Calculated properties

Formula	Space group	System	Theory	Remark	Result	measured
Cd2Zn3O5	R3m	on the lattice of Mg2Zn3O5	HSE06	-	calculated smallest direct gap 1.487 eV	Cd0.4Zn0.6O (alloy, wurtzite, P63mc): optical gap = 2.95 eV (direct, electrodeposited polycrystalline film, optical transmission)
Na$_2$PbHgCl$_6$	R3, No. 146	+1.5% [1$\bar{1}$00] uniaxial strain	MACE-MPA-0 (machine-learned potential)	-	volume 28.3 Å³ per atom	-
BaSrGa$_2$Sn$_2$	P4mm, No. 99	with the lattice vectors of BaSrGa$_2$Al$_2$	LDA	-	calculated band gap 0.00 eV	-
Cd3MnSe4	R3m	-	GGA-PBEsol	not the ground state	bulk modulus 53 GPa	-
SnCdSeTe	Pmn2$_1$, No. 31	with the lattice vectors of SnGeSeTe	r²SCAN+rVV10	without LO-TO splitting	highest zone-center phonon frequency 206 cm⁻¹	-
Cu2CdHfSe2Te2	Fmm2	-	LDA	-	volume 25.3 Å³ per atom	-
Co$_2$GaGe	Fm$\bar{3}$m, No. 225	+4.5% biaxial (001) strain at constant perpendicular cell length	HSE06	-	density of states within about 0.2 eV of the Fermi level 0.299 states/eV per atom; spin polarisation near the Fermi level -35.25 %; largest spin moment on one atom 1.206 μB; energy relative to the unstrained cell 49.11 meV/atom; mean in-plane stress, positive in tension 12.15 GPa	-
Sr$_4$SnPbO$_8$	C2/m, No. 12	-	GGA-PBEsol	without LO-TO splitting	highest zone-center phonon frequency 676 cm⁻¹	-
NaSr$_2$AcTe$_4$	P2/m, No. 10	-	MS-B86bl	-	calculated band gap 1.54 eV	-
NbRuIrCo	Pmmm	-	MACE-MPA-0 (machine-learned potential)	-	formation energy -0.29 eV per atom	-
CaSn$_2$Te$_3$	P$\bar{3}$m1, No. 164	-	TM	-	mean electron effective mass 0.18 electron masses	-
WN$_2$	P$\bar{6}$m2, No. 187	+2.4% biaxial strain parallel to (10$\bar{1}$0)	r²SCAN	-	calculated smallest direct gap 1.289 eV	-
Sr2CaAg	P4mm	-	GGA-PBEsol	without LO-TO splitting	highest zone-center phonon frequency 151 cm⁻¹	-
epsilon-InSe	P$\bar{6}$m2, No. 187	+0.8% [0001] uniaxial strain	r²SCAN+D3(BJ)	without LO-TO splitting	highest zone-center phonon frequency 228 cm⁻¹	unstrained InSe (P-6m2): highest zone-centre phonon = 226 cm⁻¹ (Raman scattering)
NbAgNi$_4$	F$\bar{4}$3m, No. 216	-	GGA-PBEsol	-	density 9.824 g/cm³; mean distance to the nearest neighbour 2.487 Å; lattice constant a 6.653 Å; mean distance from Ni to its 6 nearest neighbours 2.352 Å	-
TaAl3	Pm-3m	-	r²SCAN+SOC	-	volume 15.6 Å³ per atom	TaAl3 (I4/mmm): volume = 15.75 Å³/atom (293 K, diffraction)